First-principles data

With DFT-r2SCAN, we obtain for MnHF [#31] a volume of 11 Å³/atom.
With r2SCAN+D4, we obtain for HgHfN2 [#166] a volume of 15 Å³/atom.
With r2SCAN+D4, we obtain for BiHg3Te4Br [#186] a volume of 34 Å³/atom.
With DFT-r2SCAN, we obtain for Cs2HgSn [#152] a volume of 49 Å³/atom.
Calculations on BaMnO4 [#141] with DFT-r2SCAN yield a volume of 17 Å³/atom. In experiments on BaMnO4 (Pnma), the volume is 15.10 Å³/atom (diffraction).
With DFT-r2SCAN, we obtain for BaPdF4 [#131] a volume of 20 Å³/atom.
Calculations on NaBF4 [#121] with DFT-HSE06 yield a volume of 12 Å³/atom. Experiment gives NaBF4 (Cmcm) a volume of 12.11 Å³/atom (diffraction).
Calculations on VMoAs2 [#194] with DFT-r2SCAN yield a volume of 16 Å³/atom.